DFT results

Within revPBE, Mn$_{2}$FeTe$_{3}$ (No. 167) (at 4 GPa) is found to have a density of states within about 0.4 eV of the Fermi energy of 1.048 states/eV per atom, an electron spin polarization in an energy window around E$_{F}$ of -29.75 % and a largest local spin magnetic moment μ$_{spin}$ of 2.135 μ_B. ScPb$_{2}$NbO$_{6}$ (No. 38) (+2% biaxial strain in the (100) plane) was studied in PBE, where its cell volume per atom equals 14.8 Å^3/atom. Within SevenNet-l3i5 (machine-learned potential), LuVO$_{3}$ (No. 221) is found to have a cell volume per atom of 11.5 Å^3/atom. Within LDA, Mg$_{2}$CdPbO$_{4}$ (No. 99) (remark: doubtful: it includes the strain energy of another functional's geometry) is found to have an enthalpy of formation of -1.76 eV/atom. W$_{7}$Co (No. 65) was studied in LDA, where its density of states within about 0.2 eV of the Fermi energy equals 0.805 states/eV per atom, its electron spin polarization in an energy window around E$_{F}$ equals -25.35 % and its largest local spin magnetic moment μ$_{spin}$ equals 1.085 μ_B. Within HSE06, a free-standing 2D crystal of hafnium(IV) sulfide is found to have a calculated VBM–CBM gap of 1.71 eV. hcp Sc (P63/mmc) was studied in MACE-MPA-0 (machine-learned potential), where its cell volume per atom equals 24.3 Å^3/atom. As measured, Sc (P63/mmc) has a volume of 24.81 Å³/atom (diffraction). HgSi$_{4}$ (No. 69) was studied in LDA, where its density of states within about 0.4 eV of the Fermi energy equals 0.335 states/eV per atom. ScCu2InO4 (P-3m1) (-3% biaxial strain in the (0001) plane) was studied in PBE, where its out-of-plane strain normal to (0001) equals 1.722 %. ordered Si$_{0.5}$Sn$_{0.5}$ (No. 119) (at 3 GPa) was studied in PBEsol, where its cell volume per atom equals 20.2 Å^3/atom. 6H-SiC (P63mc) (+2.4% biaxial strain in the (11-20) plane) was studied in PBEsol, where its cell volume per atom equals 10.8 Å^3/atom. As measured, unstrained SiC (6-layer polytype, P63mc) has a volume of 10.36 Å³/atom (diffraction). ordered Ge$_{1.5}$Si$_{1.5}$N$_{4}$ (No. 44) (-2.25% biaxial strain in the (001) plane) was studied in PBEsol, where its longest Ge bond length in the first coordination shell equals 2.022 Å and its out-of-plane strain normal to (001) equals 1.816 %.